Calculated properties

rhombohedral ordered Mg0.5Cd0.5S (R3m), -0.75% biaxial strain in the (0001) plane by mBEEF → volume 23.9 Å³/atom
NbPd2Al (P4/mmm), at 2 GPa by hybrid DFT (HSE06) → volume 14.9 Å³/atom
tetragonal RbCaH2F (P4/mmm) by DFT (r2SCAN) → volume 18.0 Å³/atom
monoclinic CaP2 (P21/m) by MACE-MPA-0 (machine-learned potential) → volume 20.6 Å³/atom
rhombohedral Mg2Cd5STe6 (R3m) by hybrid DFT (HSE06) → volume 33.3 Å³/atom
cubic K2SnNbO6 (Fm-3m) by DFT (LDA) → volume 12.7 Å³/atom
orthorhombic AlB2PAs2 (Imm2) by DFT (r2SCAN) → volume 15.8 Å³/atom
tetragonal TaZnAl2 (I-4m2) by r2SCAN+rVV10 → volume 15.4 Å³/atom
orthorhombic HfZr2CN2 (Immm) by DFT (r2SCAN) → volume 12.2 Å³/atom
rhombohedral BiTlF6 (R-3), +1.2% biaxial strain in the (10-10) plane by DFT (r2SCAN) → volume 17.6 Å³/atom
trigonal MgRh3In2 (P-3m1) by DFT (PBEsol) → volume 15.7 Å³/atom
NiO2 (R-3m) by MACE-MPA-0+D3(BJ) (machine-learned potential) → volume 10.3 Å³/atom
cubic ZrNbV4 (F-43m) by optB88-vdW → volume 15.7 Å³/atom
rhombohedral MgHg6Se5Te2 (R3m), -2.4% biaxial strain in the (0001) plane by DFT (PBEsol) → volume 29.3 Å³/atom
rhombohedral SnZrBr6 (R-3) by PET-OMAD-S (machine-learned potential) → volume 31.5 Å³/atom
orthorhombic NiGe (Pnma) by r2SCAN+SOC → volume 13.3 Å³/atom; vs observed: volume = 13.40 Å³/atom (diffraction)
tetragonal ordered Ba0.5Ca0.5Au (P4/mmm) by hybrid DFT (HSE06) → volume 28.0 Å³/atom
trigonal Mg2Y2LuIn (P-3m1), +1.5% biaxial strain in the (0001) plane by DFT (r2SCAN) → volume 27.0 Å³/atom
Al5PAs3Sb (Imm2) by DFT (PBEsol) → volume 23.5 Å³/atom
tetragonal ordered Mg0.5Cd0.5O (I-42d) by DFT (r2SCAN) → volume 13.9 Å³/atom
tetragonal BaAuSi2Ge (I4mm) by r2SCAN+D3(BJ) → volume 21.1 Å³/atom
orthorhombic SrCaCdAsSb (Cmc21) by hybrid DFT (HSE06) → volume 29.7 Å³/atom
orthorhombic BaAg2AlSn (Imm2) by DFT (PBEsol) → volume 24.4 Å³/atom
trigonal GeSi2C3 (P3m1) by DFT (PBEsol) → volume 10.8 Å³/atom